HSE06 predicts that CsLi3Nb4S12 (space group Im-3) has a density of 3.836 g/cm3, a mean NN distance of 2.490 Å, a lattice constant a of 9.236 Å and a mean bond length at the Nb site for 6-fold coordination of 2.438 Å.
r2SCAN predicts that Nb2TiC3(010) surface (space group C2/m) (9.3 Å film) has an electronic density of states near the Fermi level (within about 0.2 eV) of 0.401 states/eV per atom.
PET-OMat-S (machine-learned potential) gives GaAlBi2 (space group I-42d) an elastic stiffness coefficient c44 of 27.00 GPa, a Poisson's ratio (Voigt–Reuss–Hill average) of 0.253, a longitudinal sound velocity v_l (polycrystalline) of 3.160 km s⁻¹, a polycrystalline transverse sound velocity of 1.816 km s⁻¹ and a Debye temperature from elastic wave velocities of 185.8 K.
GW (G0W0 from r2SCAN) predicts that N_{S} (site 2 of 3) in γ-Li3PS4 (1 in 16) has a computed largest E_g near the Fermi energy of 2.506 eV and a computed electronic gap between occupied and empty levels of 2.159 eV.
HSEsol predicts that TlF3 (space group Pnma) has a computed VBM–CBM gap of 3.10 eV.
r2SCAN predicts that N_{O} (2-fold site) in Ba5V5O14 (space group P-3m1) (1 in 14) has a lattice constant a of 5.772 Å, a lattice constant c of 12.03 Å, an average nearest-neighbor distance at the doped site of 1.642 Å and a volumetric strain based on volume per atom of -0.048 %.
r2SCAN-L predicts that V_{La} (q = 0) in Mg6LaIn2 (space group P4/mmm) (36-atom cell, from the pure elements) (remark: doubtful: it includes the strain energy of another functional's geometry) has a defect formation enthalpy ΔH_f of 3.13 eV.
HSE06 gives a neutral N interstitial in Al2NP (space group Pmn21) (32-atom cell) a computed largest E_g near the Fermi energy of 0.772 eV and a computed electronic gap between occupied and empty levels of 0.000 eV.
PET-OMat-S (machine-learned potential) predicts that Cl substituting for Se in Cd6SSe2Te3 (space group Pmm2) (1 in 4) has a substitution energy of -0.19 eV.
HSE06 gives Sr2CrN3 (space group P-1) a cell volume per atom of 15.4 Å^3/atom. In experiments on it, the volume is 15.60 Å³/atom (173 K, diffraction).
r2SCAN predicts that Mo_{V} in spinel Mg2VO4 (1 in 4) has an electronic density of states near the Fermi level (within about 0.4 eV) of 0.239 states/eV per atom, a spin polarization near the Fermi level of 99.98 %, a net magnetic moment of the simulation cell (spin only) of 5 μB and a largest local spin magnetic moment μ_spin of 1.102 μB.
r2SCAN gives a (010) film of Sr2FeTaO6 (about 11 Å thick, with S for the outermost O) an ionization potential (IP) of 6.54 eV.
mBEEF predicts that a (010) film of InPd4Sb3 (about 11 Å thick (on the ordered crystal's own axes), with As for the outermost Sb) has an electronic density of states near the Fermi level (within about 0.2 eV) of 0.527 states/eV per atom.
PBEsol predicts that the (11-20) surface of Ti6GaN (space group R-3) (7.7 Å film) has an electron work function of 3.71 eV.
r2SCAN gives a (11-20) film of Ni2AgIn2 (about 9 Å thick, with Co for the outermost Ag) a net magnetization of 0.19 μB per atom.
OFR2 predicts that CrPt2Ni (space group I-4m2) has an electronic density of states near the Fermi level (within about 0.4 eV) of 1.152 states/eV per atom and a largest local spin magnetic moment μ_spin of 2.555 μB.
PBEsol predicts that Fe4Pd5(100) surface (space group I4/mmm) (8.0 Å film) has a surface energy σ of 2.06 J m-2.
PET-MAD-S 1.6 (machine-learned potential) gives Al3GaSb3As (space group R3m) a formation energy per atom of -0.31 eV/atom.
r2SCAN gives a neutral In vacancy in RhPd2In4 (space group I4/mmm) (28-atom cell) an average displacement of first-nearest-neighbor atoms away from the defect site of 0.070 Å and a largest atomic shift in the host crystal of 0.165 Å.
HSE06 gives Mn_{Co} in L12-ordered CoPt3 (1 in 8) (remark: doubtful: it includes the strain energy of another functional's geometry) a substitution energy of -0.72 eV.
HSE06 gives Pt_{Co} in HfCo2Al5 (space group I4/mmm) (1 in 8) an electronic density of states near the Fermi level (within about 0.4 eV) of 0.250 states/eV per atom.
GFN1-xTB (tight binding) gives Sn3Si5 (space group P3m1) a Hill-averaged shear modulus G_H of 17.65 GPa, a Young's modulus (Voigt–Reuss–Hill average) of 48.04 GPa, an elastic stiffness coefficient c11 of 77.89 GPa, an elastic stiffness coefficient c12 of 32.50 GPa, an elastic stiffness coefficient c13 of 48.94 GPa and an elastic stiffness coefficient c33 of 127.5 GPa.
PBEsol gives Se substituting for Sb in Ga2AlPSb2 (space group I-4m2) (1 in 10) a computed largest E_g near the Fermi energy of 0.515 eV and a computed electronic gap between occupied and empty levels of 0.000 eV.
BLYP gives NbMo2(110) surface (space group I4/mmm) (6.7 Å film) (remark: doubtful: it includes the strain energy of another functional's geometry) a surface energy σ of 2.21 J m-2.